Calculations on L12 VRh3 with r2SCAN+D3(BJ) yield a density of states N(E) averaged over approximately E_F ± 0.2 eV of 0.543 states/eV per atom and an avg. Fermi velocity v_F of 5.197 10⁵ m/s.
With DFT-PBEsol, we obtain for Sr3RhC3P2N (Pm) a calculated band gap of 0.20 eV.
With DD-RSH-CAM, we obtain for the Ca_{Ga} defect in wolframite-type GaTaO4 (P2/c, #13) (substituted fraction x = 1/4) a calculated maximum bandgap in the neighbourhood of the Fermi energy of 4.324 eV, a calculated occupied-unoccupied gap of 1.563 eV, a total magnetic moment per cell of 1 μB and a max. atomic spin moment m_s of 0.448 μB. In experiments on undoped GaTaO4 (P2/c), the band gap is 4.61 eV (powder, diffuse reflectance).
Calculations on Sr4Sn2PO7 (Cmm2) (far pair) with hybrid DFT (HSE06) (remark: doubtful: it includes the strain energy of another functional's geometry) yield a defect pairing energy (negative when pairing is favourable) of -0.851 eV.